Formula	Space group	System	observed	Functional	Remark	Result
Na4TiP2O9	Cmme	+2% uniaxial strain along [001], other dimensions held	-	PBE	-	computed band gap 2.78 eV
germanium dioxide	P6₄22, no. 181	-	GeO2 (rutile, P42/mnm): band gap = 4.68 eV	r2SCAN+D3(BJ)	-	computed smallest direct gap 3.663 eV
B₄SbAs₂P	P4̄2m, no. 111	-	-	PBE+D3(BJ)	doubtful: it includes the strain energy of another functional's geometry	formation energy per atom 0.05 eV/atom
H4CoO2Cl2	C2/m	-	saturation moment per atom = 0.3333 μB (in a saturating field, 4 K, magnetization)	HSE03	-	net magnetization 0.33 μB/atom
SnIn₃Au₂	R3m, no. 160	-	-	r²SCAN	-	lattice parameter a 4.674 Å; unit-cell parameter c 22.84 Å; crystal density 9.879 g/cm³; average nearest-neighbour interatomic distance 2.842 Å
LuRbSeTe	Pmm2, no. 25	-	-	PET-OMat-S (machine-learned potential)	-	lowest Γ-point phonon frequency excluding acoustic modes (imaginary reported as negative) 24.88 1/cm
Ge₂HfZrO₆	P4/mmm, no. 123	-	-	MACE-MPA-0 (machine-learned potential)	-	V/N 14.1 Å^3/atom
LuScF₆	P2/m, no. 10	on the lattice of YLuF6	-	PBEsol	-	lowest Γ-point phonon frequency excluding acoustic modes (imaginary reported as negative) -134.1 1/cm; average ε_∞ 2.620; isotropically averaged refractive index n(λ → ∞) 1.619
Li2PdH4	I4/mmm	-	-	PBEsol	-	V/N 9.0 Å^3/atom
nickel oxide	R3̄m, no. 166	-	a = 4.18 Å (NaCl type, rhombohedrally distorted), density = 6.79 g/cm³ (trigonal, 296 K, X-ray density)	PBEsol	-	lattice parameter a 2.923 Å; unit-cell parameter c 7.090 Å; crystal density 7.093 g/cm³; average nearest-neighbour interatomic distance 2.060 Å
Nb₂Ge	P3̄m1, no. 164	-	-	PBEsol	-	V/N 17.8 Å^3/atom
TaPbTe₃	P6₃/mmc, no. 194	at 2 GPa	-	WC	-	electronic density of states near the Fermi level (within about 0.2 eV) 0.543 states/eV per atom
W₃NbSe₆Te₂	Pm, no. 6	-	-	PBE+D3(BJ)	-	V/N 21.3 Å^3/atom
Mo₂S₃Se	P3m1, no. 156	+3% biaxial strain in the (0001) plane, other dimensions held	-	LDA	doubtful: the gap is so narrow that the bands may be inverted	effective mass of electrons 0.58 mₑ
NbTaCN	Pm, no. 6	+1% biaxial strain in the (001) plane	-	PBEsol	-	lattice parameter a 5.202 Å; unit-cell edge length b 2.881 Å; unit-cell parameter c 5.933 Å; crystal density 11.20 g/cm³; average nearest-neighbour interatomic distance 2.234 Å; smallest first-neighbour distance of niobium 2.237 Å
Li₈Se₃O	Pm3̄m, no. 221	-	-	PBE	-	lowest Γ-point phonon frequency excluding acoustic modes (imaginary reported as negative) -137.3 1/cm; average ε_∞ 4.221